First-principles data

Hg$_{2}$TiMnO$_{6}$ in P4/mmm
functional: PBE
magnetic moment per atom: 0.30 μ_B/atom

NbTaC$_{2}$ in R3m
functional: rVV10
remark: doubtful: it includes the strain energy of another functional's geometry
formation energy per atom: -0.07 eV atom⁻¹

hcp Li, under uniaxial strain of +1% in the [11$\bar{2}$0] direction
functional: PBE
V/N: 20.1 Å3/atom
experiment: unstrained Li (P63/mmc): volume = 21.34 Å³/atom (78 K, diffraction)

Sr$_{2}$TiRuO$_{6}$ in I4/m, (001) plane strained biaxially by +1.6%
functional: PBE
cell length a: 5.662 Å
length of lattice vector c: 7.833 Å
theoretical density: 5.557 g/cc
average distance from each atom to its closest neighbor: 2.124 Å
shortest center-to-vertex distance in the Ti coordination polyhedron: 1.942 Å
distance from titanium to the furthest atom in its first coordination sphere: 1.998 Å